| compound | symmetry | case | experiment | method | remark | result |
|---|---|---|---|---|---|---|
| Ga2PAs | Pmn2_1, No. 31 | (100)-oriented surface, 4.0 Å film | bulk Ga2PAs (alloy, F-43m): band gap 2.0 eV (300 K) | HSE06@PBE | - | calculated band gap 2.62 eV |
| CSi3 | R3m, No. 160 | (11-20)-oriented surface, 6.6 Å film | - | LDA | - | work function 4.95 eV |
| AsSbS3 | C2/m, No. 12 | neutral Sb monovacancy, 30-atom cell | - | r2SCAN+D3(BJ) | doubtful: the moment doesn't fit the electron count, so bands are partly filled on this k-mesh | net spin moment of the cell 0.740 μB; largest spin moment on one atom 0.067 μB |
| GeSi3 | R3m, No. 160 | (11-20)-oriented surface, 7.8 Å film, hydrogen-capped | - | PBE | - | electron affinity 3.45 eV |